First-principles data

At the HSE06 level, AlBN2 (P3m1) shows a calculated band gap of 5.65 eV. At the BLYP level, PdMo₈ (I4/mmm) (keeping the Nb₈Pd lattice) shows a calculated band gap of 0.00 eV. According to PBEsol, B-V₂O₅ (C2/c) (biaxial ε∥ = +3%, (010) plane) (remark: without LO-TO splitting) has a highest phonon wavenumber at q = 0 (without LO–TO splitting) of 935 cm⁻¹. In experiments on unstrained V2O5 (Pmmn), the highest zone-centre phonon is 992 cm⁻¹ (Raman spectroscopy). At the HSE06 level, HfSnS₂Se₂ (P3m1) shows a calculated band gap of 1.25 eV. At the r2SCAN level, Al₆As₅Sb (P4̄m2) (remark: without LO-TO splitting) shows a highest phonon wavenumber at q = 0 (without LO–TO splitting) of 386 cm⁻¹. At the vdW-DF-C09 level, Li2YBiTe4 (P2/m) shows a mean atomic volume of 28.7 A^3/atom. At the MS-PBEl level, MAX-phase GaV₂C (uniaxial strain ∥ [112̄0]: +3.6%) shows a mean atomic volume of 12.0 A^3/atom. According to r2SCAN, Mg5SSe4 (I4/mmm) (+1.5% biaxial strain in the (001) plane) has a static relative permittivity of 23.9.